Calculated properties

orthorhombic SnHfGe2O8 (#35) was studied in revTPSS, where its calculated widest gap near the Fermi level equals 2.047 eV and its calculated gap between filled and empty levels equals 2.047 eV.
Within GGA-PBE, a neutral V_O center (6-fold site) in rhombohedral Ti2SrBaO6 (#160) (periodic cell with 30 atoms) (remark: doubtful: the result may have an error that comes from the set-up or the analysis) is found to have a mean outward shift of the defect site's first shell of neighbours of 0.261 Å.
Ni4AuCuSn2 (R-3m) was studied in r²SCAN+rVV10, where its formation energy equals -0.09 eV/atom.
Ir2Zn11 (I-43m) was studied in GGA-PBEsol, where its lattice constant a equals 8.989 Å. Measurements on it find a = 9.107 Å (diffraction).
L12 FePd3 (111) (#221) (6.6 Å thin film) was studied in GGA-PBEsol, where its work function equals 5.12 eV.
Within LDA, a Sb_Te center (site 4 of 4) in a sheet of Ga3Te2Se (x_Sb = 25%) (remark: doubtful) is found to have a work function of 5.12 eV.
Within WC, ZnZr2PdIn (Cmmm) (remark: doubtful: it includes the strain energy of another functional's geometry) is found to have a formation energy of -0.47 eV/atom.
Within GGA-PBEsol, the (11-20) surface of CaBe2As2 (P-3m1) (3.9 Å film) is found to have an electron affinity of 2.64 eV.
Within r²SCAN, orthorhombic Ta2O5 (#65) is found to have a calculated band gap of 2.63 eV. In the lab, Ta2O5 (phase not stated) shows a band gap of 4.0 eV (approximate).
rhombohedral GaAlIn2S6 (#146) was studied in PET-MAD-S 1.6 (machine-learned potential), where its transverse speed of sound in a polycrystal equals 2.556 km/s and its elastic Debye temperature equals 316.0 K.
Within GGA-PBEsol, a neutral Ge_W center (next to 10 Si) in orthorhombic ordered WGe0.25Si1.75 (#38) (relative to the pure elements, supercell of 24 atoms) (remark: doubtful: it includes the strain energy of another functional's geometry) is found to have a formation energy of 5.29 eV.
orthorhombic MnP (100) (#62) (5.1 Å thin film) was studied in LDA, where its net magnetic moment equals 1.14 μB/atom.
Within r²SCAN+D4, a 2D sheet of rhombohedral BiSbTe3 (#166) (1 ML) is found to have a formation energy of -0.15 eV/atom.
Within SevenNet-l3i5 (machine-learned potential), hexagonal Ti2OS2 (11-20) (#187) (5.0 Å thin film) is found to have a surface energy of 1.03 J/m2.
Within GGA-PBEsol, monoclinic TaYO4 (001) (#4) (5.3 Å thin film) is found to have a surface energy of 1.83 J/m2.
Within MACE-MPA-0 (machine-learned potential), triclinic Li4H4SeSO10 (#1) is found to have a volume of 11.6 Å³/atom.